At the r2SCAN level, Hf<sub>2</sub>CrN<sub>3</sub> in Immm shows a magnetic moment of 0.43 μB/atom. At the MS1 level, the (10-10) surface of MoCo2 in P63/mmc (12.0 Å film) shows a magnetic moment of 0.96 μB/atom. According to PBEsol, Ti2WCo3Ge3 in Amm2 has a magnetic moment of 0.10 μB/atom. According to r2SCAN, Fe<sub>5</sub>Ni<sub>6</sub>Ga in C2/m has a magnetic moment of 1.51 μB/atom. At the HSE06 level, the (110) surface of Pt4NiAg in P4/mmm (5.8 Å film) shows a magnetic moment of 0.42 μB/atom. At the PBEsol level, rock-salt plutonium antimonide shows a magnetic moment of 2.51 μB/atom. Measurements on it find a saturation moment per atom of 0.34 μB (single crystal, 5 K, SQUID magnetization). According to HSE06, Ru<sub>4</sub>FeGa<sub>5</sub> in P4/mmm has a magnetic moment of 0.28 μB/atom. At the LDA level, Y3MnAl3Si2 in P-62m (remark: not the ground state) shows a magnetic moment of 0.18 μB/atom. According to HSEsol, the (11-20) facet of Mn<sub>2</sub>Rh<sub>3</sub>Sb in P-3m1 (8.7-Å-thick slab) has a magnetic moment of 1.65 μB/atom. At the HSE06 level, BaCrS3 in P63/mmc shows a magnetic moment of 0.40 μB/atom. According to PBEsol, the (100) facet of InMnF<sub>3</sub> in C2/m (16.2-Å-thick slab) (remark: not the ground state) has a magnetic moment of 1.00 μB/atom. According to r²SCAN+rVV10, the (001) facet of dipotassium nickel tetrafluoride (K<sub>2</sub>NiF<sub>4</sub>) in I4/mmm (13.0-Å-thick slab) (remark: not the ground state) has a magnetic moment of 0.29 μB/atom. According to rev-vdW-DF2, iron platinum (FePt) in C2/m has a magnetic moment of 1.58 μB/atom. Measurements on FePt (P4/mmm) find a saturation moment per atom of 1.7 μB (magnetization). According to r²SCAN+rVV10, Cr<sub>8</sub>Co in I4/mmm has a magnetic moment of 0.36 μB/atom. At the HISS level, the (001) facet of Sr<sub>2</sub>CuP<sub>2</sub>O<sub>8</sub> in C2/m (12.6-Å-thick slab) (remark: not the ground state) shows a magnetic moment of 0.08 μB/atom. At the HSE06 level, a (0001)-oriented slab of MgFe<sub>6</sub>Ge<sub>4</sub> (≈13-Å-thick layer with the outermost Ge substituted by Si, indices in the ordered crystal's lattice basis) shows a magnetic moment of 1.44 μB/atom. At the PBEsol level, the (100) facet of NpAsTe in P4/nmm (8.1-Å-thick slab) shows a magnetic moment of 1.25 μB/atom. At the PBEsol level, the (10-11) surface of Pd2Ni3 in R-3m (6.8 Å film) shows a magnetic moment of 0.55 μB/atom. According to PBEsol, the (110) facet of CrRh<sub>2</sub>Te<sub>4</sub> in C2/m (3.8-Å-thick slab) has a magnetic moment of 0.37 μB/atom. At the revTPSS level, CrSb3Se6S2 in C2/m shows a magnetic moment of 0.17 μB/atom. According to PBEsol, a (11-20)-oriented slab of TiVC<sub>2</sub> (≈7-Å-thick layer with the outermost V substituted by Cr, indices in the ordered crystal's lattice basis) has a magnetic moment of 0.25 μB/atom. According to HSE06, the (010) facet of Co<sub>2</sub>Pt<sub>2</sub>Cu in Imm2 (3.6-Å-thick slab) has a magnetic moment of 1.02 μB/atom. At the PBEsol level, the (001) facet of Mn<sub>5</sub>Ga<sub>6</sub> in Immm (11.8-Å-thick slab) shows a magnetic moment of 1.22 μB/atom. According to HISS, the (11-20) surface of LiMnIrO6 in P312 (5.0 Å film) has a magnetic moment of 0.33 μB/atom.